{"formula": "ScNbO4 (scandium niobate)", "sg": "Cmc2_1", "case": "+1.6% (001) biaxial strain", "xc": "WC", "calculated E_g [eV]": 2.93, "experimental value": "unstrained ScNbO4 (monoclinic wolframite-type, P2/c): band gap 4.8 eV (powder, UV-vis diffuse reflectance)"}
{"formula": "Y2LaInO", "sg": "P4/mmm", "xc": "PBEsol", "electron-phonon resistivity at 300 K [uOhm cm]": 26.6}
{"formula": "GeSb3", "sg": "R-3m", "xc": "HSEsol", "highest Γ-point phonon frequency of the simulation cell [1/cm]": 170.8}
{"formula": "Sc2BiAs", "sg": "R-3m", "xc": "LAK", "D(E) averaged from about 0.2 eV below to about 0.2 eV above E_F [states/eV per atom]": 0.191, "mean Fermi speed [10⁵ m/s]": 6.167}
{"formula": "Hg6S3Se2Te", "sg": "P31m", "xc": "PET-OMat-S (machine-learned potential)", "lowest optical-branch frequency at the BZ center (negative for an imaginary mode) [1/cm]": 21.23}
{"formula": "Sr6S5Se", "sg": "C2/m", "xc": "PET-MAD-S 1.6 (machine-learned potential)", "lowest optical-branch frequency at the BZ center (negative for an imaginary mode) [1/cm]": 97.06, "directionally averaged lattice thermal conductivity κ_L at 300 K [W/m·K]": 7.103, "lattice thermal conductivity (κ_xx + κ_yy + κ_zz)/3 at 300 K with one isotope per element [W/m·K]": 7.163}
{"formula": "In3Al3Sb2As4", "sg": "P3m1", "xc": "HSE06", "elastic constant C13 [GPa]": 31.48, "elastic constant C33 [GPa]": 117.6, "elastic constant C44 [GPa]": 28.82, "polycrystalline Poisson's ratio ν (Hill average)": 0.268, "theoretical Vickers hardness (H_v, empirical model) [GPa]": 4.939, "isotropic aggregate V_P [km/s]": 4.624}
{"formula": "Ba4SrTe5", "sg": "R-3m", "case": "+2.4% strain applied along the [0001] axis", "xc": "r2SCAN", "cell volume per atom [Å³ per atom]": 43.1}